Calculated properties

r2SCANh run on Ag23GaBAs7S32 in Cm finished: computed bandgap energy = 1.1 eV
r2SCAN+U run on Al3CrO6 in R3 finished: compression modulus = 250 GPa
r2SCAN run on cubic cadmium sulfide in F-43m finished: donor level depth E_C − E_D (hydrogenic model) = 27.8 meV, effective donor Bohr radius a_D = 28.4 angstrom, effective static dielectric constant seen by a point charge = 9.1
r2SCAN run on Cs2MgAuAs in Cmcm finished: ρ = 5.43 g/cm³, energy relative to competing phases = 13 meV atom⁻¹
r2SCAN+rVV10 run on Cs12O3Te2 in R-3m finished: E_f = -1.1 eV/atom
the study of a defect (r2SCAN, against HSE06's band edges) run on NaAg3HfTe4 in P-43m, interstitial H (H_{i}) finished: energy of formation of the defect with the Fermi energy at the gap centre, in the growth limit that favours it = 1.83 eV
r2SCAN run on Zr7Ni2As8 in Pm finished: compression modulus = 110 GPa
r2SCAN run on LaNdWO6 in I41cd finished: compression modulus = 109 GPa
r2SCAN+rVV10 run on Rb2Li2HfTe4 in C222 finished: atomic volume = 35 Å^3/atom
r2SCAN+U run on γ-tungsten trioxide finished: ρ = 7.21 g/cm³, energy relative to competing phases = -57 meV atom⁻¹ [lab value: density = 7.27 g/cm³]
PBEsol run on MgPdIn(110) surface in F-43m finished: surface formation energy = 0.9 J m-2
DD-r2SCANH with spin-orbit coupling run on molybdenum trioxide in Cc finished: computed bandgap energy = 4.7 eV [lab value: MoO3 (orthorhombic alpha-MoO3, Pnma): band gap = 3.2 eV]
r2SCAN run on CaTiTeO6 in P312 finished: ρ = 4.48 g/cm³, energy relative to competing phases = -26 meV atom⁻¹, cohesive energy (E_coh) = 5.34 eV/atom
r2SCAN run on Zn2Ga2S5 in P1 finished: E_f = -0.9 eV/atom
r2SCAN+rVV10 run on ordered CoSb1.5As0.5 in P21 finished: magnetic moment per atom = 0.0 μB per atom
r2SCAN run on FeCo2Pt6 in P-31m finished: magnetic moment per atom = 0.0 μB per atom